1. diamond-cubic Ge: DFT (r2SCAN) Poisson's ratio (polycrystalline average) 0.196, stiffness matrix element C11 127 GPa, stiffness matrix element C12 45.3 GPa, stiffness matrix element C13 45.3 GPa, stiffness matrix element C33 127 GPa, stiffness matrix element C44 67.6 GPa; vs measured: Poisson's ratio 0.28, C11 124 GPa (diamond, 298 K, ultrasound), C12 48.3 GPa (single crystal, 298 K), C44 67.1 GPa (at room temperature, by ultrasonic waves, on a single crystal)
2. α-As2Te3 (C2/m): DFT (r2SCAN) Poisson's ratio (polycrystalline average) 0.217, stiffness matrix element C11 24.0 GPa, stiffness matrix element C12 5.4 GPa, stiffness matrix element C13 4.1 GPa, stiffness matrix element C33 32.9 GPa, stiffness matrix element C44 27.2 GPa